Simulation summary

Task: estimate the PBEsol result for CuSiSb2 (P4/mmm).
Answer: lowest ω_opt(Γ) (< 0 if imaginary) 28.05 cm^-1

Q: What does PET-OMat-S (machine-learned potential) give for Fe5B2Sn (I4/mcm)?
A: The lowest ω_opt(Γ) (< 0 if imaginary) is 88.74 cm^-1.

Q: What does SevenNet-l3i5 (machine-learned potential) give for PbAl2TiO6 (P-3m1)?
A: The lowest ω_opt(Γ) (< 0 if imaginary) is 56.43 cm^-1.

Task: estimate the LDA result for ScInAlN3 (P3m1).
Answer: lowest ω_opt(Γ) (< 0 if imaginary) 135.0 cm^-1, mean high-frequency relative permittivity 8.079, polarization-averaged long-wavelength refractive index 2.842 and ne − no -0.016

Q: What does PBEsol give for InAl3N4 (P3m1) (at 15 GPa)?
A: The lowest ω_opt(Γ) (< 0 if imaginary) is 86.63 cm^-1, the mean high-frequency relative permittivity is 5.186 and the polarization-averaged long-wavelength refractive index is 2.277.

Q: What does PET-OMat-S (machine-learned potential) give for Au5Ni3Sn8 (P-3m1)?
A: The lowest ω_opt(Γ) (< 0 if imaginary) is 26.92 cm^-1.

Task: estimate the PET-OMat-S (machine-learned potential) result for InGaAsSb (P3m1).
Answer: lowest ω_opt(Γ) (< 0 if imaginary) 39.34 cm^-1

Q: What does PET-OMat-S (machine-learned potential) give for CoCu2Al (R-3m)?
A: The lowest ω_opt(Γ) (< 0 if imaginary) is 88.24 cm^-1.

Task: estimate the PBEsol result for MgCrO4 (I41/amd).
Answer: lowest ω_opt(Γ) (< 0 if imaginary) 68.19 cm^-1, mean high-frequency relative permittivity 4.190 and polarization-averaged long-wavelength refractive index 2.047

In the lab, PbZr0.5Ti0.5O3 (alloy, P4mm) shows a refractive index of 2.54 (film, ellipsometry at 633 nm). In the lab, PbZr0.5Ti0.5O3 (perovskite, P4mm) shows an electronic permittivity of 5.64 (film, spectroscopic ellipsometry).
Q: What does PBEsol give for Pb2TiZrO6 (Amm2)?
A: The lowest ω_opt(Γ) (< 0 if imaginary) is -56.74 cm^-1, the mean high-frequency relative permittivity is 6.678 and the polarization-averaged long-wavelength refractive index is 2.584.

Task: estimate the SevenNet-0 (machine-learned potential) result for Bi2FeAlO6 (R3) (remark: not the ground state).
Answer: lowest ω_opt(Γ) (< 0 if imaginary) 75.78 cm^-1

Q: What does BLYP+D3(BJ) give for Mg2CdZnSe4 (P3m1)?
A: The lowest ω_opt(Γ) (< 0 if imaginary) is 33.02 cm^-1.

Task: estimate the PBE result for RuSi2 (Fm-3m).
Answer: lowest ω_opt(Γ) (< 0 if imaginary) 247.8 cm^-1

Task: estimate the PBE+D3 result for Al2SeS (P-6m2).
Answer: lowest ω_opt(Γ) (< 0 if imaginary) 23.89 cm^-1

In experiments on unstrained BN (F-43m), the electronic permittivity is 4.5.
Q: What does PBEsol+D3(BJ) give for w-BN (P63mc) (-1.5% strain applied along the [0001] axis)?
A: The lowest ω_opt(Γ) (< 0 if imaginary) is 469.2 cm^-1 and the mean high-frequency relative permittivity is 4.615.

Task: estimate the PET-OMAD-S (machine-learned potential) result for Y2Sc2BN5 (I4/mmm).
Answer: lowest ω_opt(Γ) (< 0 if imaginary) -467.6 cm^-1